Simulation summary

CoBC (P-6m2, #187) (pressure: 6 GPa) was studied in PBEsol, where its atomic volume equals 7.4 A^3/atom.
KLaRu2O6 (I-42m, #121) (biaxially strained by -0.75% in the (001) plane) was studied in MACE-MPA-0 (machine-learned potential), where its atomic volume equals 12.4 A^3/atom.
α-CdSO4 (Pmn2_1, #31) was studied in SevenNet-l3i5 (machine-learned potential), where its atomic volume equals 13.1 A^3/atom. Experimentally, it has a volume of 12.12 Å³/atom (diffraction).
S (Pm-3m) (+1% uniaxial strain along [111]) was studied in PET-OMat-S (machine-learned potential), where its atomic volume equals 17.3 A^3/atom. In experiments on unstrained S (Fddd), the volume is 25.78 Å³/atom (diffraction).